DFT results

* Al2PSb (P3m1), +2% biaxial strain in the (0001) plane: GGA-PBEsol volume 25.2 Å3/atom
* rhombohedral FrKCl2 (R-3m): GGA-PBEsol volume 36.6 Å3/atom
* orthorhombic Zr3NiO (Cmcm): r²SCAN volume 16.0 Å3/atom
* tetragonal LaAgW2O8 (I-4): r²SCAN volume 14.0 Å3/atom
* Ge (Cmmm): AM05 volume 18.4 Å3/atom; vs experiment: Ge (Fd-3m): volume 22.63 Å³/atom (298 K, diffraction)
* low cristobalite (SiO2), -0.5% biaxial strain in the (001) plane: MACE-MPA-0 (machine-learned potential) volume 15.3 Å3/atom; vs experiment: unstrained SiO2 (P41212): volume 14.27 Å³/atom (diffraction)
* hexagonal ZrAuZn4 (P6/mmm), +1.6% biaxial strain in the (11-20) plane: r²SCAN volume 16.3 Å3/atom
* AlBN2 (P3m1): GGA-PBEsol volume 8.2 Å3/atom
* tetragonal YRu2Ge2 (I4/mmm): GGA-PBEsol volume 17.3 Å3/atom; vs experiment: volume 17.56 Å³/atom (diffraction)
* tetragonal AgAl (P4_2/mmc): TPSS volume 16.4 Å3/atom; vs experiment: AgAl (R-3m): volume 17.18 Å³/atom (diffraction)
* Rh2PdZn3 (P4/mmm), at 12 GPa: r²SCAN volume 12.7 Å3/atom
* rhombohedral MgZn4Se3Te2 (R3m): r2SCAN+rVV10 volume 25.5 Å3/atom